DFT results

When BaCa2Mg6Sb6 (P-31m) is calculated with PET-OMat-S (machine-learned potential), the heat of formation is -0.7 eV/atom.

We ran r2SCAN+D3(BJ) on YHSe2 (P2_1/m) and found that its heat of formation is -1.4 eV/atom.

We ran DFT (LDA) on TiPdB (P-3m1) (remark: doubtful: it includes the strain energy of another functional's geometry) and found that its heat of formation is -0.8 eV/atom.

When B6As3PSb2 (P1) is calculated with PET-OMat-S (machine-learned potential), the heat of formation is 0.1 eV/atom.

When ScTi2B6 (P6/mmm) is calculated with DFT-r2SCAN, the heat of formation is -1.0 eV/atom.

We ran DFT-r2SCAN on WMoPt2 (P4/mmm) and found that its heat of formation is -0.2 eV/atom.

We ran DFT-HSE06 on BeZn3Se4 (P-43m) and found that its heat of formation is -0.9 eV/atom.

When Ti2Cu3 (C2/m) is calculated with DFT-r2SCAN, the heat of formation is 0.0 eV/atom. Experimentally, Ti2Cu3 (P4/nmm) has a formation enthalpy of -46.8 kJ/mol (calorimetry).

We ran LAK on Hf2Ti2O (P4/mmm) and found that its heat of formation is -1.1 eV/atom.

We ran DFT-HSE06 on RuCuGa2 (P4/mmm) (remark: doubtful: it includes the strain energy of another functional's geometry) and found that its heat of formation is -0.3 eV/atom.

When ScInN2 (P-3m1) is calculated with DFT (LDA) (remark: doubtful: it includes the strain energy of another functional's geometry), the heat of formation is -1.2 eV/atom.

When KInSi2O6 (C2/c) is calculated with r2SCAN+D3(BJ) (remark: doubtful: it includes the strain energy of another functional's geometry), the heat of formation is -2.7 eV/atom.

When Mn3Fe (Pm-3m) is calculated with DFT-r2SCAN, the heat of formation is 0.6 eV/atom.

We ran DFT-HSE06 on Li3LaBi2 (P-3m1) and found that its heat of formation is -0.9 eV/atom.

We ran DFT-HSE06 on CdSn3O4 (Pmm2) (remark: doubtful: it includes the strain energy of another functional's geometry) and found that its heat of formation is -1.1 eV/atom.

When LaAgCdAs2 (P3m1) is calculated with PET-OMat-S (machine-learned potential), the heat of formation is -0.7 eV/atom.

When TaW2Nb2 (I4/mmm) is calculated with DFT-r2SCAN, the heat of formation is -0.1 eV/atom.

When CdZn2In2O6 (R3m) is calculated with SevenNet-0 (machine-learned potential), the heat of formation is -1.4 eV/atom.

We ran vdW-DF3-opt1 on WPtAg (P4/nmm) and found that its heat of formation is -0.1 eV/atom.

When Y2NBr3 (C2/m) is calculated with PET-OMAD-S (machine-learned potential), the heat of formation is -2.0 eV/atom.

We ran DFT (LDA) on BaAl2O4 (P6322) and found that its heat of formation is -3.4 eV/atom. Measurements on BaAl2O4 (P63) find a formation enthalpy of -2324 kJ/mol, or -3.441 eV/atom (298 K, Kubaschewski's thermochemical tables).

When LaYAg2 (Amm2) is calculated with GAM (remark: doubtful: it relaxed to a cell whose proportions differ from the given one's by over 8%), the heat of formation is -0.1 eV/atom.

We ran DFT-PBEsol on NiPtTe10 (C2/m) and found that its heat of formation is -0.1 eV/atom.

We ran WC on Cu2InGaS4 (I-4) and found that its heat of formation is -0.6 eV/atom.